| Compound | Symmetry | Functional | Result | measured |
|---|---|---|---|---|
| orthorhombic CuLuSe3Sr | Cmcm, #63 | DFT-HSE06 | unit cell dimension a 4.061 Å; lattice parameter b 13.54 Å; unit-cell parameter c 10.47 Å | a = 4.05, b = 13.457, c = 10.402 Å (on the paper's own axes) |
| Ba6GaSb2 | P31m | DFT-r2SCAN | unit cell dimension a 9.132 Å; unit-cell parameter c 5.270 Å | - |